Calculated properties

compound & symmetry & method & result & experiment \\
\hline
Al1 Nb1 & I4_1/amd, #141 & r²SCAN & calculated band gap 0.00 eV & - \\
Li & Fm-3m & PET-OMAD-S (machine-learned potential) & volume 20.2 Å³/atom & volume 21.35 Å³/atom (diffraction) \\